First-principles data

Task: estimate the DFT-PBEsol result for hexagonal LuGaGe in P-6m2, No. 187.
Answer: DOS within ~0.2 eV of E_F 0.293 states/eV per atom and average electron speed at the Fermi level 6.471 10⁵ m/s

Q: What does DFT-PBE give for trigonal EuAl₂Si₂ in P-3m1, No. 164 (+1.5% [0001] uniaxial strain, lateral dimensions fixed) (remark: doubtful)?
A: The DOS within ~0.2 eV of E_F is 0.619 states/eV per atom and the spin polarization P close to the Fermi level is 77.39 %.

Task: estimate the DFT-r2SCAN result for monoclinic ordered NbAs₀.₂₅P₀.₇₅ in C2, No. 5 (+2.4% biaxial (001) strain at constant perpendicular cell length).
Answer: DOS within ~0.2 eV of E_F 0.133 states/eV per atom, energy relative to the unstrained structure 24.71 meV/atom and average in-plane stress (σ_xx + σ_yy)/2 (tensile > 0) 9.807 GPa

Task: estimate the SCAN result for rhombohedral ordered HgTe₀.₅S₀.₅ in R-3m, No. 166 (cell parameters taken from Ga₂TeS).
Answer: DOS within ~0.2 eV of E_F 0.478 states/eV per atom and average electron speed at the Fermi level 7.000 10⁵ m/s

Task: estimate the DFT-r2SCAN result for CaCu5-type NdPt₅ (remark: doubtful: the cell isn't fully relaxed).
Answer: DOS within ~0.2 eV of E_F 1.382 states/eV per atom, spin polarization P close to the Fermi level 52.86 % and largest on-site spin moment 2.947 μ_B

Q: What does r²SCAN+rVV10 give for TiTaSiGe in Pmmm?
A: The DOS within ~0.2 eV of E_F is 0.452 states/eV per atom.

Task: estimate the LDA (VWN) result for orthorhombic TaNiSi₂ in Pmn2₁, No. 31.
Answer: DOS within ~0.2 eV of E_F 0.562 states/eV per atom

Q: What does rSCAN give for tetragonal Sr₂InVO₆ in P4/mmm, No. 123?
A: The DOS within ~0.2 eV of E_F is 0.076 states/eV per atom.

Q: What does DFT-PBEsol give for Ni?
A: The DOS within ~0.2 eV of E_F is 1.628 states/eV per atom, the average electron speed at the Fermi level is 2.899 10⁵ m/s, the spin polarization P close to the Fermi level is -78.82 % and the largest on-site spin moment is 0.662 μ_B.
Experiment gives it an ordered moment of 0.62 μB (for Ni, neutron scattering).

Q: What does DFT-PBE give for trigonal HgCu₂ in P-3m1, No. 164?
A: The DOS within ~0.2 eV of E_F is 0.303 states/eV per atom.

Task: estimate the GFN1-xTB (tight binding) result for trigonal TaSi₃C₄ in P3m1, No. 156.
Answer: DOS within ~0.2 eV of E_F 0.455 states/eV per atom, Voigt–Reuss–Hill shear modulus 77.31 GPa, polycrystalline Young's modulus (Hill) 202.7 GPa, elastic stiffness constant C11 306.6 GPa, elastic stiffness constant C12 127.1 GPa and elastic stiffness constant C13 93.22 GPa

Task: estimate the DFT-r2SCAN result for hexagonal Nb₂W₃C₂N₃ in P-6m2, No. 187 (+2% biaxial (0001) strain at constant perpendicular cell length).
Answer: DOS within ~0.2 eV of E_F 0.237 states/eV per atom and average in-plane stress (σ_xx + σ_yy)/2 (tensile > 0) 15.93 GPa

Q: What does rSCAN give for tetragonal PtAs₂ in I4/mmm, No. 139?
A: The DOS within ~0.2 eV of E_F is 0.425 states/eV per atom and the average electron speed at the Fermi level is 7.197 10⁵ m/s.

Task: estimate the DFT-PBE result for a two-dimensional (2D) nanosheet of HfTaSe₂Te₂.
Answer: DOS within ~0.2 eV of E_F 0.453 states/eV per atom

Task: estimate the WC result for HfZrN2 in P-3m1.
Answer: DOS within ~0.2 eV of E_F 0.368 states/eV per atom and average electron speed at the Fermi level 4.145 10⁵ m/s

Task: estimate the DFT (LDA) result for monoclinic Ta₂NbPN₂ in Pm, No. 6.
Answer: DOS within ~0.2 eV of E_F 0.237 states/eV per atom